DFT results

At the r²SCAN level, the (11-20) surface of Ag3Cu2Al3 in P3m1 (7.1 Å film) shows a mean distance to the nearest neighbour of 2.569 Å, a distance between the film's outermost nuclei of 5.873 Å and a shortest distance between two atoms of 2.346 Å.
At the PET-OMat-S (machine-learned potential) level, a neutral Al vacancy defect (Vac_Al) (next to 8 Al and 4 Cu) in TiCuAl6 in P4/mmm, tetragonal (32-atom simulation cell, with respect to the elemental phases) shows a defect formation energy of 0.64 eV.
According to r²SCAN+SOC, a substitutional Lu impurity at the Sn site (Lu_Sn) (10-fold site) in Pt2Sn3 in P6_3/mmc, hexagonal (doped with 16.7% lutetium) has a density of states within about 0.4 eV of the Fermi level of 0.272 states/eV per atom.
According to MACE-MPA-0 (machine-learned potential), a substitutional Zn impurity at the Sc site (Zn_Sc) in YScPd in P31m, trigonal (1 of 9 replaced) has a substitution energy of -0.37 eV.
According to r²SCAN, o-LuFeO3 has a volume of 11.0 Å³/atom. As measured, it has a volume of 10.94 Å³/atom (diffraction).
According to r²SCAN+D3(BJ), a substitutional Ba impurity at the La site (Ba_La) in Rb3LaCl6 in R-3, rhombohedral (1 of 4 replaced) has a substitution energy of 4.04 eV.
According to GGA-PBEsol, Ba2YInAg2S2Se4 in C2/m (remark: doubtful) has a mean electronic relative permittivity of 8.702 and a long-wavelength refractive index (mean over directions) of 2.950.
According to PBEsol+DMFT, Mn23C6 in Fm-3m, cubic has a largest lasting moment of a d shell in the paramagnet of 1.084 μB and a largest instantaneous moment of a d shell of 2.297 μB.
According to r²SCAN, a substitutional Hf impurity at the Sc site (Hf_Sc) in MgSc2Co in P4/mmm, tetragonal (1 of 16 replaced) (remark: doubtful: the average over energy may be far from the value at the Fermi level itself, and can even change the other way) has a density of states within about 0.4 eV of the Fermi level of 0.462 states/eV per atom and a spin polarisation near the Fermi level of 32.40 %.
According to r²SCAN, Mn2Te3(10-11) in P6_3/mcm, hexagonal (4.0 Å slab) (remark: doubtful: it includes the strain energy of another functional's geometry) has a surface energy of 0.28 J/m2.
At the r²SCAN level, a substitutional B impurity at the C site (B_C) (site 7 of 7) in Hf2Ta4NbC7 in I4mm, tetragonal (doped with 7.14% boron) shows a lattice constant a of 3.196 Å, a lattice constant c of 31.64 Å, a mean distance from the doped site to its 6 nearest neighbours of 2.265 Å and a change in volume per atom of 0.625 %.
According to r²SCAN, the (11-20) surface of Ru4RhNi in P3m1 (8.0 Å film) has a mean distance to the nearest neighbour of 2.512 Å, a distance between the film's outermost nuclei of 6.604 Å and a shortest distance between two atoms of 2.362 Å.
According to r²SCAN, a substitutional Rh impurity at the Sn site (Rh_Sn) in cubic barium stannate in Pm-3m, cubic (1 of 8 replaced) has a lattice constant a of 4.118 Å, a mean distance from the doped site to its 6 nearest neighbours of 2.032 Å and a change in volume per atom of -0.979 %.
According to HSE, SrCoGe2O6(001) in C2/c, monoclinic (5.3 Å slab) has a surface energy of 0.99 J/m2.
At the vdW-DF-cx level, LiRuBi2O6 in R3, rhombohedral (remark: not the ground state; doubtful: the moment doesn't fit the electron count, so bands are partly filled on this k-mesh) shows a largest spin moment on one atom of 1.670 μB.
According to GGA-PBEsol, Mo2CoNiSi2 in R3m, rhombohedral (remark: without LO-TO splitting) has a top optical phonon of 344 cm-1.
At the MS-PBEl level, Te substituting for P in rock-salt YP in Fm-3m (1 in 16) shows a substitution energy of 0.29 eV.
At the HSE level, a substitutional Ga impurity at the Zn site (Ga_Zn) in MgAgZn2 in I4/mmm, tetragonal (1 of 16 replaced) shows a density of states within about 0.4 eV of the Fermi level of 0.249 states/eV per atom.
According to HSE, ordered InP0.6Sb0.4 in C2, monoclinic has a theoretical band gap of 0.77 eV.
At the LDA level, L12 TaIr3 in Pm-3m, cubic shows a density of states within about 0.4 eV of the Fermi level of 0.439 states/eV per atom.
According to GGA-PBEsol, Zr2PdAl3(10-10) in P6_3/mmc, hexagonal (4.6 Å slab) has a density of states within about 0.2 eV of the Fermi level of 1.081 states/eV per atom.
At the HISS level, Ge substituting for Si in Ir3Si in I4/mcm (25% Ge) shows a density of states within about 0.4 eV of the Fermi level of 0.342 states/eV per atom.
At the mTASK level, Pt substituting for Si in SiN2 in Pa-3 (12.5% Pt) shows a theoretical widest gap near the Fermi level of 4.198 eV and a theoretical gap between filled and empty levels of 4.198 eV.
At the rVV10 level, ScAgZnAl in F-43m, cubic shows a density of states within about 0.2 eV of the Fermi level of 0.310 states/eV per atom and a mean Fermi velocity of 7.784 10⁵ m/s.
At the r²SCAN+D3(BJ) level, YInSe3 in R3m shows a lattice constant a of 4.138 Å and a lattice constant c of 28.98 Å.
At the SevenNet-0 (machine-learned potential) level, a neutral Nb-on-Fe antisite (Nb_Fe) (site 2 of 3) in Ta2NbFe9 in R-3m, rhombohedral (36-atom simulation cell, with respect to the elemental phases) shows a defect formation energy of 0.51 eV.
According to LDA, CaPtAl2(11-20) in R3m, rhombohedral (4.3 Å slab) has a work function of 3.02 eV.
At the r²SCAN level, a substitutional Mn impurity at the Ge site (Mn_Ge) in Ti5Ge3 in P6_3/mcm, hexagonal (1 of 12 replaced) shows a lattice constant a of 7.524 Å, a lattice constant c of 5.208 Å, a mean distance from the doped site to its 11 nearest neighbours of 2.672 Å and a change in volume per atom of -0.525 %.
According to HSE, LaYRhCu in F-43m, cubic has a density of states within about 0.2 eV of the Fermi level of 0.556 states/eV per atom and a mean Fermi velocity of 6.367 10⁵ m/s.
According to GGA-PBEsol, the (100) surface of Mo3IrPt2 in P2/m (14.6 Å film) has a work function of 5.17 eV.
According to GGA-PBEsol, Hf2Nb2CN2(100) in Imm2, orthorhombic (8.8 Å slab) has a density of states within about 0.2 eV of the Fermi level of 0.475 states/eV per atom.
According to vdW-DF-cx, a substitutional Pt impurity at the Ru site (Pt_Ru) (4-fold site) in MgRu6As4 in P-6m2, hexagonal (1 of 18 replaced) has a density of states within about 0.4 eV of the Fermi level of 0.606 states/eV per atom.